Computed values

compound	symmetry	system	method	remark	result	expt.
Ta2WVC4	Amm2	-	HSE	-	calculated band-gap energy 0.00 eV	-
tin monoxide	Pmn2₁	(001)-plane biaxial strain: +2%	r2SCAN+rVV10	-	V/N 19.2 A^3/atom	unstrained SnO (P4/nmm): volume 17.48 Å³/atom (diffraction)
Ag5Cu3	P4/mmm	-	rMS-RPBEl	doubtful: it includes the strain energy of another functional's geometry	ΔH_f 0.04 eV atom⁻¹	-
KInO₂	P6₃/mmc	+2% biaxial strain parallel to (112̄0), zero out-of-plane strain	GGA-PBEsol	-	strain-induced change in total energy 7.452 meV per atom; mean in-plane normal stress in the tension-positive convention 3.953 GPa	-